Computed values

ZrTa4C5 (C2/m) (+1.6% biaxial strain in the (001) plane) was studied in PET-MAD-S 1.6 (machine-learned potential), where its cell volume per atom equals 11.7 Å^3/atom.
Cd4Se3Te (P3m1) (+3% uniaxial strain along [0001], other dimensions held) was studied in bond-order (force field) (remark: without LO-TO splitting), where its top zone-centre optical mode equals 211 cm⁻¹.
Within PBEsol, ordered Zr$_{0.5}$Hf$_{0.5}$O$_{2}$ (I$\bar{4}$m2, no. 119) is found to have a formation energy of -3.58 eV per atom.
Within PBE, CoPtNi$_{2}$Si$_{4}$ (Pm, no. 6) is found to have a formation energy of -0.56 eV per atom.
NbP (I4$_{1}$md, no. 109) ((001) in-plane biaxial strain of +1.6%) was studied in PBEsol, where its lattice strain Δd/d$_{0}$ of the (001) planes equals -1.390 %.
Y$_{2}$AlP$_{3}$ (P$\bar{6}$m2, no. 187) was studied in PBEsol, where its crystallographic density D$_{x}$ equals 4.032 g/cm^3, its average nearest-neighbor distance equals 2.709 Å, its lattice constant a equals 3.797 Å, its c-axis length equals 9.820 Å and its average nearest-neighbor distance at the 6-coordinate Al site equals 2.630 Å.
Within rSCAN, a sheet of CdBr2 is found to have a valence band maximum below the vacuum level of 7.67 eV.
Within HSE06, a 2D slab of ordered AlSe$_{0.5}$S$_{0.5}$ (in-plane ε$_{xx}$ = ε$_{yy}$ = +3%) is found to have a calculated energy band gap of 2.65 eV.
When HfO2 (phase not stated) at ambient pressure is measured, the density is 10 g/cm³. Within r2SCAN, HfO2 (Pca21) (at 5 GPa) is found to have a lattice constant a of 5.186 Å, a unit-cell edge length b of 4.977 Å, a c-axis length of 4.999 Å, a crystallographic density D$_{x}$ of 10.83 g/cm^3, an average nearest-neighbor distance of 2.044 Å and a minimum first-shell coordination distance d$_{min}$ of O of 2.016 Å.
Within PBE+D3(BJ), WMoS2Se2 (P3m1) (-0.5% biaxial strain in the (0001) plane) is found to have an effective mass of electrons of 0.50 m₀.
Measurements on unstrained Mg0.25Zn0.75Te (alloy, F-43m) find a band gap of 2.4 eV (UV-vis-NIR transmittance). Within HSE06, ordered Mg$_{0.25}$Zn$_{0.75}$Te (Amm2, no. 38) ((001) in-plane biaxial strain of +0.75%) is found to have a calculated lowest direct band-gap energy E$_{dir}$ of 2.101 eV.
Sn$_{2}$GeTe$_{3}$ (P$\bar{3}$m1, no. 164) (uniaxially strained by +0.8% along [1$\bar{1}$00]) was studied in HSE06@PBE, where its calculated energy band gap equals 0.34 eV.